Computed values

empressite (AgTe) by HSEsol => volume 25 A^3/atom [experimental value: volume = 25.74 Å³/atom (diffraction)]
olivine-type Cd2GeO4 [Pnma] by optB88-vdW => a-axis lattice constant 11.239 angstrom, cell length b 6.643 angstrom, lattice constant c 5.265 angstrom [experimental value: a = 11.12, b = 6.57, c = 5.19 Å (diffraction, on the paper's own axes)]